Experimentally, GaNbNi2 (Fm-3m) has a = 5.956 Å (experimental value quoted from Waki et al.). We ran DFT-r2SCAN on L21 GaNbNi2 and found that its cell parameter a is 5.939 Å.
We ran HSE06+D3 on half-Heusler CdLiP (No. 216) and found that its V/N is 17.7 Å3/atom.
We ran r2SCANh on YAG (Al5Y3O12) and found that its highest vibrational frequency at Γ including longitudinal-transverse optical splitting is 877 cm-1.
We ran DFT-r2SCAN on CuSiO3·H2O dioptase and found that its bulk elastic modulus is 100 GPa.
When K3CdB5O10 (P21/c) is calculated with HSE06+D3, the calculated smallest direct gap is 5.82 eV.
Measurements on Bi2Te3 (R-3m) find a bulk modulus of 28.1 GPa (powder, equation-of-state fit below 3.2 GPa). We ran HSE06+D3 on rhombohedral Bi2Te3 (No. 166) and found that its bulk elastic modulus is 42 GPa.
When defect chalcopyrite Ga2HgSe4 is calculated with HSEsol, the ΔH_f is -0.62 eV atom⁻¹.
We ran DFT-PBE on tetragonal TiAg2Cs2S4 (No. 132) and found that its ΔH_f is -1.03 eV atom⁻¹.
Experiment gives FeSi (P213) a band gap of 0.06 eV (cubic, approximate, below 100 K; gap closes at higher temperature). When B20 FeSi is calculated with r2SCAN0, the calculated energy band gap is 0.83 eV.
When KInS2 (C2/c) is calculated with revPBE, the ΔH_f is -0.93 eV atom⁻¹.
Experimentally, BaF2 (Fm-3m) has a zone-centre TO phonon of 184 cm⁻¹ (fluorite, 298 K). We ran optB88-vdW on fluorite-type BaF2 and found that its zone-center TO phonon frequency is 185 cm-1.
In experiments on CdTeO3 (phase not stated), the band gap is 3.9 eV (direct). When β-CdTeO3 (on the r2SCAN structure) is calculated with G0W0 from r2SCAN, the calculated energy band gap is 4.35 eV.